DFT results

- 1T-CrS$_{2}$: PBEsol+DMFT largest long-lived d-shell local moment in the paramagnetic state 2.376 Bohr magnetons, largest instantaneous d-shell magnetic moment 2.840 Bohr magnetons
- tetragonal GaO$_{4}$Sr$_{2}$ (I4/mmm): DFT-PBEsol C$_{44}$ 34.39 GPa, Poisson's ratio (Voigt–Reuss–Hill average) 0.337, longitudinal sound velocity v$_{l}$ (polycrystalline) 5.581 km s⁻¹, S-wave velocity of the polycrystalline material 2.770 km s⁻¹, θ$_{D}$^el 389.7 K
- tetragonal C$_{4}$CdHgN$_{4}$S$_{4}$ (I$\bar{4}$): DFT-PBEsol heat of formation 0.20 eV/atom
- Na2Be2SbAs (P-3m1), 2 + 2 superlattice: DFT-r2SCAN static dielectric constant κ 12.1
- rhombohedral SZn (R3m), under biaxial strain of +4.5% in the (0001) plane, other dimensions fixed: DFT-PBEsol (remark: without LO-TO splitting) highest Γ-point phonon frequency 311 cm^-1 [lab value: unstrained SZn (F-43m): highest zone-centre phonon 277 cm⁻¹ (Raman scattering at room temperature)]
- Al2TeSe4 (I4/m), -3% uniaxial strain along [110], other dimensions held: GW (G0W0 from HSE06) theoretical E$_{g}$ 2.71 eV
- tetragonal Al$_{4}$Hf$_{2}$La (I4/mmm): optB88-vdW average volume per atom 21.3 Å³ per atom
- MoRh6Sn (P4/mmm), on the lattice of MoRh6Ga: DFT-r2SCAN DOS within ~0.2 eV of E$_{F}$ 0.592 states/eV per atom
- trigonal As$_{2}$CNTi$_{4}$ (P$\bar{3}$m1): DFT-HSE06 DOS within ~0.2 eV of E$_{F}$ 0.371 states/eV per atom
- As2SSe2 (Immm): DFT-PBEsol ρ 5.269 g/cm³, mean NN distance 2.590 Å, unit-cell edge length a 3.645 Å, b-axis lattice constant 5.373 Å, unit-cell parameter c 10.94 Å, mean As-site bond distance (CN = 6) 2.626 Å
- tetragonal CSnSr (P4/nmm), using the SrSnN cell parameters: DFT-PBEsol electron-phonon resistivity at 300 K 28.8 μΩ cm
- RuB2 (Pmmn), +1% biaxial strain in the (010) plane, other dimensions held: DFT-PBEsol electron-phonon resistivity at 300 K 31.3 μΩ cm [lab value: unstrained RuB2 (orthorhombic layered, puckered boron honeycomb, Pmmn): resistivity 22.5 μΩ cm (315 K, electrical transport)]
- trigonal Al$_{3}$InP$_{2}$Sb$_{2}$ (P3m1), uniaxial strain ε = +0.5% along [1$\bar{1}$00]: PET-MAD-S 1.6 (machine-learned potential) average volume per atom 26.2 Å³ per atom
- monoclinic GaInSb$_{2}$Se$_{2}$Te$_{4}$ (Pm): rVV10 ρ 6.004 g/cm³, mean NN distance 2.858 Å, unit-cell edge length a 7.368 Å, b-axis lattice constant 4.160 Å, unit-cell parameter c 10.08 Å, conventional unit-cell parameter β 101.1 deg
- trigonal Ac$_{2}$Se$_{2}$Te (P$\bar{3}$m1): DFT-HSE06 average volume per atom 35.8 Å³ per atom
- hexagonal CN$_{4}$Ta$_{2}$W$_{3}$ (P$\bar{6}$m2), using the Ta$_{2}$Nb$_{3}$CN$_{4}$ cell parameters: DFT-PBEsol 300 K lattice-scattering resistivity in the basal plane 114.9 μΩ cm, 300 K lattice-scattering resistivity along c 242.8 μΩ cm, e-ph coupling constant 1.509, mean free path of electrons at 300 K 1.570 nm
- orthorhombic AgPdPtZn (Pmmm): DFT-r2SCAN lowest zone-center optical phonon frequency (negative if imaginary) 95.07 cm^-1
- orthorhombic In$_{2}$N$_{3}$Sc (Imm2): vdW-DF-C09 average volume per atom 15.3 Å³ per atom
- SrPdO3 (C2/m): DFT-PBEsol heat of formation -1.52 eV/atom
- trigonal C$_{3}$Ta$_{2}$V$_{3}$W (P3m1): DFT-PBEsol electron-phonon resistivity at 300 K 22.7 μΩ cm
- cubic F$_{6}$Rb$_{2}$Zn (Fm$\bar{3}$m): r2SCAN+SOC (remark: doubtful: a missing or small moment may come from starting with too little spin, or none) DOS within ~0.2 eV of E$_{F}$ 1.049 states/eV per atom
- chalcopyrite CuGaSe$_{2}$ (I$\bar{4}$2d): r2SCAN+D3(BJ)-ATM theoretical E$_{g}$ 0.62 eV [lab value: band gap 1.63 eV]
- orthorhombic AgAuPd$_{2}$Si$_{4}$Sr$_{2}$ (C222): DFT-PBEsol lowest zone-center optical phonon frequency (negative if imaginary) 63.79 cm^-1
- Cu2HgSiSeS2Te (Cm), -0.5% uniaxial strain along [100]: DFT-PBEsol (remark: without LO-TO splitting) highest Γ-point phonon frequency 444 cm^-1